Simulation summary

ordered InP₀.₅As₀.₅ (Pm, monoclinic)
functional: DFT (PBEsol)
remark: doubtful: the gap is so narrow that the bands may be crossed or inverted
calculated band gap: 0.02 eV

Ga₂AlNP₂ (Imm2, orthorhombic), (100) facet, 7.3 Å slab
functional: PBE0@PBE
calculated band gap: 1.92 eV

TiW₆ (C2/m, monoclinic), (110) facet, 8.6 Å slab
functional: r2SCAN meta-GGA
calculated band gap: 0.00 eV

β-Si₃N₄
functional: AM05
calculated band gap: 4.02 eV
measured: Si3N4 (amorphous): band gap = 5.0 eV (stoichiometric)

Au₂O₃ (Fdd2, orthorhombic), (010) facet, 9.6 Å slab
functional: DFT (PBEsol)
calculated band gap: 0.22 eV

WZ AlAs, (101̄0) facet, 13.9 Å slab
functional: DFT (PBE)
calculated band gap: 1.49 eV
measured: bulk AlAs (F-43m): band gap = 2.16 eV

rutile SnO2 (P42/mnm), (100) surface, 11.9 Å film
functional: r2SCAN meta-GGA
calculated band gap: 1.97 eV
measured: bulk SnO2 (P42/mnm): band gap = 3.6 eV (bulk)

beta-PtAl, (110) facet, 13.0 Å slab
functional: DFT (PBEsol)
calculated band gap: 0.00 eV
measured: bulk PtAl (cubic chiral B20 (FeSi type), P213): band gap = 0 eV (metallic, no gap)

Cd2Zn2TeSe3 (R3m)
functional: HSE06 hybrid DFT
calculated band gap: 1.01 eV

AsP (C2, monoclinic), two-dimensional (2D) nanosheet, 3-layer
functional: r2SCAN+D3(BJ)
calculated band gap: 0.22 eV
measured: bulk AsP (alloy, Cmce): band gap = 0.23 eV (FTIR absorption)

ordered In₀.₅Ga₀.₅Se (P3̄m1, trigonal), two-dimensional (2D) nanosheet, 3-layer
functional: HSE06@PBE
calculated band gap: 1.46 eV

ordered TaAs₀.₅P₀.₅, (112̄0)-cut slab, film thickness ~10 Å
functional: r2SCAN+SOC
calculated band gap: 0.00 eV

GaAlNAs (P3m1, trigonal), (112̄0) facet, 7.1 Å slab
functional: DFT (PBE)
calculated band gap: 0.60 eV

Li₂AgSn (Fm3̄m, cubic), (110) facet, 9.2 Å slab
functional: optB88-vdW
calculated band gap: 0.00 eV

scheelite-type PbWO₄ (I4₁/a, tetragonal), (001) facet, 12.2 Å slab
functional: HSE06@PBE
calculated band gap: 4.63 eV
measured: bulk PbWO4 (I41/a): optical gap = 3.8 eV (Urbach fit of room-temperature absorption edge)

In₂S₃ (R3̄c, rhombohedral), (0001) facet, 5.8 Å slab
functional: DFT-LDA
calculated band gap: 1.26 eV
measured: bulk In2S3 (beta, tetragonal, I41/amd): band gap = 2.0 eV (single crystal, optical absorption)